DFT-LDA predicts that the (10-10) surface of wurtzite cadmium telluride (film thickness 11.9 Å) has an ionisation energy of 5.44 eV. In experiments on CdTe (F-43m), the ionisation energy is 5.72 eV.
GGA-PBE gives the (110) surface of alpha-tin (No. 227) (film thickness: 7.0 Å, termination: H) an ionisation energy of 4.70 eV.
GGA-PBE predicts that the (100) surface of TiWO$_5$ (No. 31) (film thickness 3.8 Å) has an ionisation energy of 6.95 eV.
GGA-PBEsol gives a nanosheet of BiSbSeTe$_2$ (remark: doubtful) an ionisation energy of 5.73 eV.
WC gives the (100) surface of Mg$_2$SnSiN$_4$ (No. 82) (film thickness 4.7 Å) an ionisation energy of 4.30 eV.
GGA-PBE predicts that the (11-20) surface of PbCdSSe (No. 160) (film thickness 8.3 Å) has an ionisation energy of 4.97 eV.
DFT-LDA gives a sheet of CrSBr (Pmmn) (1 layer) an ionisation energy of 6.02 eV.
GGA-PBEsol gives the (001) surface of rock-salt cesium bromide (No. 225) (film thickness 10.8 Å) an ionisation energy of 5.68 eV. In the lab, CsBr (Pm-3m) shows an ionisation energy of 7.29 eV (photoelectric threshold).
GGA-PBE predicts that the (100) surface of theta-Al2O3 (C2/m) (17.4 Å film) has an ionisation energy of 6.82 eV.
optB88-vdW gives a sheet of Mo2S3Se (P21/m) (2 layers) an ionisation energy of 5.20 eV.
WC gives a sheet of Ge4H (with Br for the outermost H) an ionisation energy of 5.06 eV.
GGA-PBE predicts that the (100) surface of SrI$_2$ (strontium iodide) (No. 62) (film thickness 6.3 Å) has an ionisation energy of 6.42 eV.
GGA-PBE gives the (001) surface of rock-salt YN (Fm-3m) (9.8 Å film) an ionisation energy of 3.18 eV.
HSE06@PBE predicts that the (010) surface of Al$_4$PAs$_3$ (No. 8) (film thickness 6.0 Å) has an ionisation energy of 5.85 eV.
GGA-PBE gives the (001) surface of low cristobalite (silica) (film thickness 5.3 Å) an ionisation energy of 8.04 eV. In the lab, SiO2 (amorphous) shows an ionisation energy of 9.4 eV.
GGA-PBE gives the (10-10) surface of wurtzite InSb (P63mc) (8.0 Å film) an ionisation energy of 4.44 eV. Experimentally, InSb (F-43m) has an ionisation energy of 4.77 eV (photothreshold).
rev-vdW-DF2 predicts that a nanosheet of SnGeSeTe (No. 6) (1-layer) (remark: doubtful) has an ionisation energy of 4.13 eV.
GGA-PBEsol predicts that the (10-10) surface of MgS (magnesium sulfide) (No. 186) (film thickness 3.5 Å) has an ionisation energy of 4.76 eV.
rVV10 predicts that a sheet of PbSnO2 (I-4m2) (1 layer) has an ionisation energy of 4.82 eV.
GGA-PBE predicts that the (010) surface of Ba2LaNbO6 (C2/m) (9.2 Å film) has an ionisation energy of 5.00 eV.
rSCAN predicts that a sheet of γ-GaSe (R3m) (1 layer) has an ionisation energy of 6.12 eV. When GaSe (phase not stated) is measured, the ionisation energy is 5.4 eV.
PBE+D3 gives a sheet of α-SnO (P4/nmm) (2 layers) an ionisation energy of 4.48 eV. In experiments on SnO (P4/nmm), the ionisation energy is 4.65 eV (film, p-type, measured in air, photoelectron spectroscopy in air).
PBE0@PBE predicts that the (100) surface of LaSbO$_4$ (lanthanum orthoantimonate) (No. 60) (film thickness 8.1 Å) has an ionisation energy of 8.37 eV.
r²SCAN predicts that a nanosheet of alpha-germanium selenide (No. 62) (4-layer stack) has an ionisation energy of 4.73 eV. In experiments on GeSe (orthorhombic (GeS-type, Pnma)), the ionisation energy is 5.47 eV (photoemission).
HSEsol predicts that the (110) surface of zinc-blende ZnSe (film thickness 17.9 Å) has an ionisation energy of 6.36 eV. As measured, the (110) surface of ZnSe (F-43m) has an ionisation energy of 6.82 eV ((110) face, photothreshold).
GGA-PBEsol gives the (11-20) surface of SnSi$_2$Ge$_3$ (No. 156) (film thickness: 8.1 Å, termination: H) an ionisation energy of 4.52 eV.
r2SCAN+D3(BJ) predicts that a nanosheet of MoSSe (No. 164) (5-layer stack) (remark: doubtful) has an ionisation energy of 4.90 eV.
GGA-PBEsol predicts that the (110) surface of cubic boron arsenide (No. 216) (film thickness 15.3 Å) has an ionisation energy of 5.12 eV.
GGA-PBEsol gives the (10-10) surface of Mg$_6$SeTe$_5$ (No. 164) (film thickness 10.7 Å) an ionisation energy of 4.83 eV.
vdW-DF gives the (100) surface of t-zirconia (film thickness 7.2 Å) an ionisation energy of 6.15 eV.
DFT-LDA gives a nanosheet of rhombohedral boron nitride (2-layer stack) (remark: doubtful) an ionisation energy of 6.14 eV.
revPBE+D3(BJ) predicts that the (101) surface of Bi$_2$O$_2$Se (bismuth oxyselenide) (No. 139) (film thickness 7.4 Å) has an ionisation energy of 4.38 eV. Experimentally, Bi2O2Se (I4/mmm) has an ionisation energy of 5.1 eV (n-type, valence band level).